Q: What does BEEF-vdW give for Pd2SmLiP2 (P-3m1, #164) (on the lattice of LiSmCu2P2)?
A: The density of states within about 0.2 eV of the Fermi level is 1.432 states/eV per atom, the spin polarisation near the Fermi level is 64.20 % and the largest spin moment on one atom is 5.341 μB.

When CoLaGe3 (I4mm) is measured, the band gap is 0 eV (a metal, no gap).
Task: estimate the HSE06 hybrid DFT result for CoLaGe3 (I4mm, #107).
Answer: computed band gap 0.00 eV

Task: estimate the TASK result for TiCuNS (R-3m, #166) (on the lattice of CuHfNS).
Answer: density of states within about 0.2 eV of the Fermi level 0.248 states/eV per atom

Task: estimate the r2SCAN meta-GGA result for AlLa2Si (Amm2, #38) (-1.5% biaxial strain in the (010) plane).
Answer: longest distance from Al to its first shell of neighbours 2.605 Å and strain normal to the (010) plane 1.192 %